Simulation summary

Q: What does r²SCAN give for ReAu3Cu (space group C2/c, no. 15) ((100) in-plane biaxial strain of -1%)?
A: The DOS near EF (about ±0.2 eV) is 0.451 states/eV per atom, the spin polarization near EF is 22.63 % and the largest local magnetic moment (spin contribution) is 1.803 μB.

Task: estimate the r²SCAN result for Co2Ni2GeSi (space group P4mm, no. 99).
Answer: DOS near EF (about ±0.2 eV) 0.650 states/eV per atom, spin polarization near EF -75.97 % and largest local magnetic moment (spin contribution) 1.158 μB

Task: estimate the optPBE-vdW result for carbon monoxide (space group F-43m, no. 216).
Answer: DOS near EF (about ±0.2 eV) 0.261 states/eV per atom, average band velocity magnitude at EF 3.746 10⁵ m/s and ΔE relative to P213 2583 meV per atom

Task: estimate the PBEsol+SOC result for TaCo5Zn4 (space group P4/mmm, no. 123).
Answer: DOS near EF (about ±0.2 eV) 1.053 states/eV per atom, largest local magnetic moment (spin contribution) 1.091 μB and largest single-atom μ_orb (magnitude) 0.121 μB

Q: What does r²SCAN give for GeSe (space group P63/mmc) (at 1 GPa)?
A: The DOS near EF (about ±0.2 eV) is 0.134 states/eV per atom.

Q: What does HSE06 give for FeRh4AuGa2 (space group P4/mmm) (+3% biaxial strain in the (001) plane)?
A: The DOS near EF (about ±0.2 eV) is 0.273 states/eV per atom, the spin polarization near EF is -37.36 % and the largest local magnetic moment (spin contribution) is 3.683 μB.

Task: estimate the PBEsol+SOC result for FePt6Ni (space group P4/mmm) (+2% biaxial strain in the (001) plane, other dimensions held).
Answer: DOS near EF (about ±0.2 eV) 1.217 states/eV per atom, largest local magnetic moment (spin contribution) 3.166 μB and largest single-atom μ_orb (magnitude) 0.098 μB

Task: estimate the vdW-DF-cx result for WTe3 (space group Cmcm) (on the lattice of NbTe3).
Answer: DOS near EF (about ±0.2 eV) 0.509 states/eV per atom

Q: What does r²SCAN give for RhCo3 (space group P-6m2, no. 187) (fixed FeCo3 cell)?
A: The DOS near EF (about ±0.2 eV) is 0.794 states/eV per atom, the average band velocity magnitude at EF is 3.930 10⁵ m/s, the spin polarization near EF is -61.79 % and the largest local magnetic moment (spin contribution) is 1.950 μB.

Q: What does r²SCAN give for Hf3Ru2Fe (space group P4/mmm) (at 12 GPa)?
A: The DOS near EF (about ±0.2 eV) is 0.256 states/eV per atom, the spin polarization near EF is 27.46 % and the largest local magnetic moment (spin contribution) is 0.821 μB.

Task: estimate the MS-PBEl result for Mg2Fe3Ga (space group R-3m, no. 166).
Answer: DOS near EF (about ±0.2 eV) 0.771 states/eV per atom, spin polarization near EF -51.01 % and largest local magnetic moment (spin contribution) 2.401 μB

Task: estimate the BEEF-vdW result for CrIr2 (space group C2/m).
Answer: DOS near EF (about ±0.2 eV) 1.009 states/eV per atom

Q: What does HSE06 give for MgPt4Ni2Pd2 (space group Imm2, no. 44)?
A: The DOS near EF (about ±0.2 eV) is 0.393 states/eV per atom, the spin polarization near EF is -17.32 % and the largest local magnetic moment (spin contribution) is 1.448 μB.

Q: What does r2SCAN-L give for MnPt6In (space group P4/mmm, no. 123) (shear strain of +5.4% between the [110] and [001] directions)?
A: The DOS near EF (about ±0.2 eV) is 0.780 states/eV per atom, the spin polarization near EF is 11.20 %, the largest local magnetic moment (spin contribution) is 3.920 μB, the total energy per atom referenced to zero strain is 11.11 meV per atom and the σ_shear is 4.098 GPa.

Task: estimate the PBEsol+D3(BJ) result for HgSnAs2 (space group Cm).
Answer: DOS near EF (about ±0.2 eV) 0.228 states/eV per atom and average band velocity magnitude at EF 4.417 10⁵ m/s

When BiNiO3 (P-1) is measured, the ordered moment is 1.76 μB (for Ni, 5 K, neutron powder diffraction).
Q: What does PBEsol give for bismuth nickel oxide (space group R3m, no. 160)?
A: The DOS near EF (about ±0.2 eV) is 0.398 states/eV per atom, the spin polarization near EF is -17.56 % and the largest local magnetic moment (spin contribution) is 0.194 μB.

Q: What does HSE06 give for TaTi2SiC4 (space group P3m1, no. 156) ((10-10) biaxial strain, ε∥ = -4.5%, ε⊥ = 0)?
A: The DOS near EF (about ±0.2 eV) is 0.185 states/eV per atom, the total energy per atom referenced to zero strain is 78.12 meV per atom and the mean in-plane stress σ∥ (positive = tensile) is -24.09 GPa.

Task: estimate the PBEsol result for La4SnSbTe2 (space group P2/m, no. 10).
Answer: DOS near EF (about ±0.2 eV) 0.355 states/eV per atom, Hill shear modulus 29.75 GPa, polycrystalline Young's modulus (Hill) 75.87 GPa, Poisson's ratio (Voigt–Reuss–Hill average) 0.275, longitudinal sound velocity vl (polycrystalline) 3.833 km s⁻¹ and aggregate shear-wave velocity VS 2.135 km s⁻¹

Task: estimate the WC result for Nb5Ni2 (space group I4/mmm, no. 139).
Answer: DOS near EF (about ±0.2 eV) 1.040 states/eV per atom

Q: What does rev-vdW-DF2 give for YScAu2Si2 (space group P3m1) (remark: doubtful: the average over energy may be far from the value at the Fermi level itself, and can even change the other way)?
A: The DOS near EF (about ±0.2 eV) is 0.402 states/eV per atom.

Q: What does HSE06 give for HfNiGa (space group P-62m, no. 189) ((0001) in-plane biaxial strain of +3%)?
A: The DOS near EF (about ±0.2 eV) is 0.269 states/eV per atom.

Task: estimate the HSE06 result for Ti5Mg3 (space group Cmmm, no. 65).
Answer: DOS near EF (about ±0.2 eV) 0.922 states/eV per atom

Q: What does AM05 give for Ti2ZnGa (space group P4/mmm) (+2.4% biaxial strain in the (001) plane)?
A: The DOS near EF (about ±0.2 eV) is 0.878 states/eV per atom, the average band velocity magnitude at EF is 2.409 10⁵ m/s, the total energy per atom referenced to zero strain is 5.637 meV per atom and the mean in-plane stress σ∥ (positive = tensile) is 2.480 GPa.

Task: estimate the LDA+SOC result for Nb4GaC2P (space group P-6m2) (at 3 GPa).
Answer: DOS near EF (about ±0.2 eV) 0.371 states/eV per atom